* Sn$_{2}$CSi$_{5}$ (Cmm2), uniaxial strain ε = -0.75% along [010]: GGA-PBEsol atomic volume 20.1 A^3/atom
* SrPbP (P-6m2): MACE-MPA-0 (machine-learned potential) atomic volume 29.6 A^3/atom
* Ga$_{5}$AlN$_{6}$ (R3), (0001) in-plane biaxial strain of -1.6%: r2SCAN+rVV10 atomic volume 10.9 A^3/atom
* hexagonal WSi2 (P6222), -1% biaxial strain in the (11-20) plane: r2SCAN+rVV10 atomic volume 13.1 A^3/atom; vs experiment: unstrained WSi2 (I4/mmm): volume 13.48 Å³/atom (diffraction)